Calculated properties

## L12 Ni3Fe in Pm-3m, -3% biaxial strain in the (001) plane
MEAM (force field) results
V/N: 10.9 Å^3/atom
experimental value: unstrained Ni3Fe (Pm-3m): volume 11.14 Å³/atom (diffraction)

## CuSbTe2 in No. 160
PBE+D3(BJ) results
density of states within about 0.2 eV of the Fermi energy: 0.372 states/eV per atom
Fermi-surface average of v_F: 3.604 10⁵ m/s